Within LDA (VWN), Ru5Si3 [Pbam] is found to have an electronic DOS in a window of about ±0.4 eV centered on the Fermi energy of 0.710 states/eV per atom.
WVCN [Pm, #6] (on the lattice of WNbCN) was studied in TPSS, where its electronic DOS in a window of about ±0.2 eV centered on the Fermi energy equals 0.703 states/eV per atom.
Within DFT (r2SCAN), 21R-carborundum is found to have a V/N of 10.3 Å3/atom. Experiment gives SiC (P3m1) a volume of 10.34 Å³/atom (diffraction).
HfZrC2 [P4/mmm, #123] was studied in DFT-PBE, where its electronic DOS in a window of about ±0.4 eV centered on the Fermi energy equals 0.151 states/eV per atom.
Ti2W2AlC3 [P3m1, #156] (+2% uniaxial strain along [0001], other dimensions held) was studied in DFT-PBE, where its electronic DOS in a window of about ±0.4 eV centered on the Fermi energy equals 0.306 states/eV per atom, its strain-induced change in total energy equals 4.972 meV/atom and its longitudinal stress in uniaxial tension (+) or compression (−) equals 6.671 GPa.
Pb2HfZrO6 [P4/mmm] was studied in DFT (r2SCAN), where its calculated smallest valence-to-conduction band gap at the same k-point equals 2.894 eV.
Within DFT (LDA), Mg2TiO4 [P4122] (-3% biaxial strain in the (001) plane) is found to have an ε⊥ (normal to the (001) plane) of 3.455 %.
Within PET-OMat-S (machine-learned potential), CoGe3Ni2Si3 [I-4m2] is found to have a modulus of rigidity (Hill average) of 35.47 GPa, a VRH-averaged elastic modulus E of 97.87 GPa, an elastic tensor component C11 of 181.8 GPa, an elastic tensor component C12 of 111.0 GPa, an elastic tensor component C13 of 113.4 GPa and an elastic tensor component C33 of 179.1 GPa.
Within DFT (r2SCAN), La2Y3LuO9 [Cm, #8] (remark: doubtful: it includes the strain energy of another functional's geometry) is found to have a formation energy of -3.81 eV atom⁻¹.
Within DFT-PBE, TaSiC2 [P6_3mc, #186] (+2.25% biaxial strain in the (0001) plane) is found to have a V/N of 12.8 Å3/atom.
rutile germanium(IV) oxide (+2% biaxial strain in the (001) plane, other dimensions held) was studied in CHGNet 0.3.0 (machine-learned potential), where its strain-induced change in total energy equals 7.974 meV/atom and its mean in-plane stress σ∥ (positive = tensile) equals 5.916 GPa.
Within DFT-PBE, Na2CO3 [C2/m] (remark: without LO-TO splitting) is found to have a highest optical phonon frequency at Γ of 1405 1/cm. Experimentally, Na2CO3 (C2/m) has a highest zone-centre phonon of 1425 cm⁻¹ (film, 80 K, infrared absorption).
Within DFT-PBE, PdRh2O4 [Fd-3m] (remark: doubtful: it includes the strain energy of another functional's geometry) is found to have a formation energy of -0.46 eV atom⁻¹.
Within DFT-PBEsol, Ge6Si5C [P3m1, #156] is found to have a V/N of 19.8 Å3/atom.
cubic BaFeO3 [Pm-3m] was studied in hybrid DFT (HSE06), where its largest local spin magnetic moment μ_spin equals 3.767 μ_B.
CdBe3F8 [C2/m, #12] was studied in DFT (LDA) (remark: doubtful: it includes the strain energy of another functional's geometry), where its formation energy equals -2.91 eV atom⁻¹.
CaInAs [P6_3/mmc, #194] was studied in DFT-PBEsol, where its lowest zone-centre optic mode frequency (negative when imaginary) equals 37.59 1/cm.
Within PET-OMat-S (machine-learned potential), CdZnSe2 [P3m1, #156] is found to have an elastic tensor component C44 of 17.27 GPa.
Within DFT-PBE, Ba2LaTaO6 [R-3] (at 4 GPa) is found to have a volume change of -3.048 %.
Within RPBE, SrPbZr2O6 [I-42m, #121] (remark: doubtful) is found to have a mh* (harmonic average over directions) of 1.859 m_e.
Co3Ni2Si10 [C2/m, #12] (-3% uniaxial strain along [010]) was studied in DFT-PBE, where its electronic DOS in a window of about ±0.4 eV centered on the Fermi energy equals 0.218 states/eV per atom, its strain-induced change in total energy equals 7.304 meV/atom and its longitudinal stress in uniaxial tension (+) or compression (−) equals -5.881 GPa.
Within DFT-PBEsol, Mn5FeSn2 [Amm2, #38] is found to have a formation energy of 0.09 eV atom⁻¹.
Within PBE+rVV10L, FeNbO4 (ferric niobate) [Cmmm, #65] (remark: doubtful: it includes the strain energy of another functional's geometry) is found to have a formation energy of -2.09 eV atom⁻¹.
Within DFT (r2SCAN), Cd2Al3GaS8 [C2] (+3% biaxial strain in the (010) plane) is found to have a strain-induced change in total energy of 5.443 meV/atom and a mean in-plane stress σ∥ (positive = tensile) of 1.291 GPa.
CuIn2 [P-3m1, #164] (at 4 GPa) was studied in DFT-PBEsol, where its lowest zone-centre optic mode frequency (negative when imaginary) equals 65.46 1/cm.
Within MACE-MPA-0+D3(BJ) (machine-learned potential), Ti2ZrS6 [P-3m1, #164] is found to have a V/N of 20.1 Å3/atom.
Within DFT-PBEsol, LiCuS [F-43m, #216] (at 8 GPa) is found to have a lowest zone-centre optic mode frequency (negative when imaginary) of 214.9 1/cm and an average high-frequency dielectric constant of 7.384.
GeScBiTe4 [Cccm, #66] was studied in DFT-PBEsol, where its V/N equals 30.4 Å3/atom.
Within DFT-PBE, Sr2CrVO6 [P4/mmm, #123] (P4/mmm order with 33% unlike pairs) is found to have a V/N of 11.5 Å3/atom.
Within PBE+rVV10L, Ge3Si5 [P3m1] is found to have a calculated smallest valence-to-conduction band gap at the same k-point of 0.344 eV.
Within DFT-PBEsol, Si2As3PO14 [P1] (-1% biaxial strain in the (001) plane) is found to have an effective mass of electrons of 0.51 m_e.
Within optB86b-vdW+U, VTaO4 [P-4m2, #115] (on the lattice of LuTaO4) is found to have a largest local spin magnetic moment μ_spin of 1.903 μ_B.